Simulation summary

Crystal  Space group  System  Functional  Volume per atom [Å³ per atom]  measured
ZnTiSb2  R3m  -  PET-OMAD-S (machine-learned potential)  28.9  -
Zn3Al2Ge3N8  Cmm2  +1.5% biaxial strain in the (001) plane  DFT-PBEsol  11.4  -
cubic bismuth zinc nitride Bi3ZnN  Pm-3m, No. 221  -  PET-OMat-S (machine-learned potential)  24.3  -
trigonal gallium indium nitride Ga5InN6  P3m1, No. 156  -  DFT-PBE  12.4  -
4H-SiC  P6_3mc, No. 186  -2.4% biaxial strain in the (0001) plane  PBEsol+D3(BJ)  9.9  unstrained SiC (R3m): volume = 10.34 Å³/atom (diffraction)
O2-type LiCoO2  -  -0.75% biaxial strain in the (0001) plane  DFT-PBEsol  7.9  unstrained LiCoO2 (R-3m): volume = 8.06 Å³/atom (diffraction)
trigonal magnesium cadmium mercury selenide MgCdHgSe3  P3m1, No. 156  +0.8% biaxial strain in the (11-20) plane  DFT-PBEsol  27.9  -
monoclinic gallium aluminum arsenide GaAl5As6  Cm, No. 8  -2% uniaxial strain along [100]  GFN1-xTB (tight binding)  21.9  -
cubic Zn4Te3Se  Pm-3m, No. 221  -  DFT-PBEsol  21.5  -
monoclinic Nb2TiRe intermetallic  P2/m, No. 10  -2.4% biaxial strain in the (001) plane  DFT-PBE  16.4  -
ZnSnPAs  Pmm2  -  DFT-r2SCAN  23.9  -
rhombohedral lanthanum gallium indium oxide LaGaIn2O6  R3, No. 146  -  MACE-MPA-0+D3(BJ) (machine-learned potential)  12.8  -
cubic indium osmium oxide In2Os2O7  Fd-3m, No. 227  -  DFT-r2SCAN  11.6  -
TlInSSe  P4/mmm  +2.4% biaxial strain in the (100) plane  PET-MAD-S 1.6 (machine-learned potential)  25.5  -
orthorhombic cadmium magnesium tin oxide CdMg3Sn2O8  Imm2, No. 44  -  MACE-MPA-0 (machine-learned potential)  12.6  -
trigonal Cd2Mn2SeTe3  P3m1, No. 156  +1.5% uniaxial strain along [1-100]  DFT-PBE  25.7  -
orthorhombic TaNbAsP  Imm2, No. 44  +1% biaxial strain in the (100) plane  DFT-PBE  17.0  -
RbAgIn2Br8  P-1  -  DFT-PBE  33.8  -
hexagonal Li6CTe  P-6m2, No. 187  -  DFT (LDA)  14.6  -
Co2SiO4  I-42m  -  DFT (LDA)  11.6  Co2SiO4 (Pnma): volume = 10.57 Å³/atom (diffraction)
tetragonal vanadium niobium sulfide VNbS4  I-4m2, No. 119  -  DFT-PBEsol  17.4  -
monoclinic sodium lithium manganese telluride NaLiMn2Te4  Pm, No. 6  -  DFT-PBE  30.0  -
hexagonal tantalum tungsten molybdenum nitride TaWMoN3  P-6m2, No. 187  -  PET-OMAD-S (machine-learned potential)  10.2  -
trigonal iron nickel oxide FeNiO2  P3m1, No. 156  -  DFT-PBE  9.6  -
cubic NbRu2Al intermetallic  Fm-3m, No. 225  at 4.5 GPa  DFT-PBE  14.6  NbRu2Al (Fm-3m) at ambient pressure: volume = 14.43 Å³/atom (diffraction)
hexagonal gallium aluminum nitride GaAlN2  P-6m2, No. 187  -  DFT-PBEsol  10.5  -
orthorhombic PdS2  Pbca  -  r2SCAN+rVV10  19.1  volume = 18.99 Å³/atom (diffraction)
Lu2YN3  Immm  -  SevenNet-0 (machine-learned potential)  13.9  -
rhombohedral europium lead sulfide EuPbS2  R-3m, No. 166  -  DFT-PBE  26.5  -
anatase (TiO2)  -  -  DFT-PBE  11.7  volume = 11.35 Å³/atom (298 K, diffraction)
HgZnTe2  R3m  -  Stillinger-Weber (force field)  30.9  -
trigonal GeSi3C4  P3m1, No. 156  -0.5% biaxial strain in the (0001) plane  GFN1-xTB (tight binding)  11.4  -